DFT results

compound  symmetry  system  theory  remark  result  lab value
TiCoNi2Al2  Amm2, No. 38  12 GPa  DFT (r2SCAN)  -  distance from nickel to the furthest atom in its first coordination sphere 2.985 Å; ΔV/V0 -5.985 %  -
TaWC2  Fd-3m, No. 227  -  DFT (PBE)  -  formation energy from the elements -0.21 eV per atom  -
GaAlO3  R-3  +1.2% uniaxial strain along [0001]  PET-OMAD-S (machine-learned potential)  -  energy relative to the unstrained structure 1.357 meV per atom; uniaxial stress (+ tensile, − compressive) 3.853 GPa  -
WTiV2O8  Pm, No. 6  shear strain of +3.6% between the [010] and [001] directions  DFT (PBE)  -  total magnetic moment per atom 0.27 Bohr magnetons per atom  -
Ti2CdPb  I4/mmm, No. 139  -  SCAN  doubtful: it includes the strain energy of another functional's geometry  energy relative to the ordered Pmmm structure -19.62 meV per atom  -
TaNb3Si3Ge  Pm  +1.2% uniaxial strain along [001]  PET-MAD-S 1.6 (machine-learned potential)  doubtful: it relaxed to a cell whose proportions differ from the given one's by over 8%  energy relative to the unstrained structure 0.652 meV per atom; uniaxial stress (+ tensile, − compressive) 1.297 GPa  -
TiZrN2  P4/mmm  at 8 GPa  DFT (PBE)  -  computed VBM–CBM gap 0.00 eV  -
SnSiO4  R-3m  -  DFT (r2SCAN)  doubtful  hole effective mass (harmonic mean over directions) 3.721 mₑ  -
In2Al3BN6  Cm, No. 8  constrained to the Ga2Al3BN6 lattice  DFT (PBEsol)  -  mean nearest-neighbor separation 1.766 Å; mean distance between the indium site and the 4 closest atoms 2.050 Å  -
ordered TiNb0.5Ta0.5Si2  Pmmm, No. 47  -  TPSS  -  density of states within about 0.2 eV of the Fermi energy 0.523 states/eV per atom  -
MgAg3  P6_3/mmc, No. 194  constrained to the MgCd3 lattice  PET-OMat-S (machine-learned potential)  without LO-TO splitting  highest phonon wavenumber at q = 0 (without LO–TO splitting) 133 1/cm  -
YTaO4  Cmmm, No. 65  -  hybrid DFT (HSE06)  -  computed VBM–CBM gap 4.26 eV  YTaO4 (phase not stated): optical gap = 5.0 eV (luminescence excitation spectrum)
alpha-Si3N4  -  +0.8% [0001] uniaxial strain  GFN1-xTB (tight binding)  -  energy relative to the unstrained structure 0.631 meV per atom; uniaxial stress (+ tensile, − compressive) 2.175 GPa  -
KNbO2S  P4mm, No. 99  -  DFT (PBE)  -  frequency of the lowest Γ-point optical mode (negative values denote imaginary frequencies) 58.24 1/cm; orientationally averaged electronic relative permittivity εr,∞ 4.675; long-wavelength refractive index n∞ averaged over polarisation directions 2.162  -
fluorite-type CoSi2  Fm-3m  +3% biaxial strain in the (001) plane  SevenNet-0 (machine-learned potential)  -  mean atomic volume 13.0 Å³ per atom  unstrained CoSi2 (Fm-3m): volume = 12.87 Å³/atom (diffraction)
WMo3Ag2Pt2  Pmm2  -  PET-OMat-S (machine-learned potential)  -  mean atomic volume 15.8 Å³ per atom  -